DFT results

1. ordered FrZn0.5Cd0.5As (P-6m2): r2SCAN lattice parameter a 4.442 Å, c lattice constant 12.04 Å, mass density 6.245 g cm⁻³, mean nearest-neighbour distance 3.019 Å, d_min(Fr–first shell) 3.927 Å, longest Fr–X distance (X = first-shell neighbor) 4.442 Å
2. Pd2AuAgSn4 (P-3m1): HSE06 theoretical bandgap 0.0 eV
3. WTa3Te8 (P-6m2), under an applied pressure of 4 GPa: optB88-vdW N(E) within ~0.4 eV of EF 0.576 states/eV per atom
4. C6H14Fe2N4O4S2 (P-1): rVV10 V/N 11 Å³/atom [lab value: volume 11.21 Å³/atom (273 K, diffraction)]
5. TiCu4 (I4/m), +1.5% biaxial strain in the (001) plane: r2SCAN V/N 12 Å³/atom
6. LuPt2Al2 (P4/nmm), under uniaxial strain of -1% in the [110] direction: r2SCAN avg. transverse strain εT 0.310 %
7. LaCoNiAs2 (P4/nmm): PBEsol formation energy -0.9 eV atom⁻¹
8. TiGeO4 (I-4): HSE06+BSE electron–hole binding energy of the lowest direct excitonic state 2.226 eV, spectral position of the lowest-energy bright exciton 4.376 eV, real part of the complex refractive index at 589 nm with excitonic effects 1.735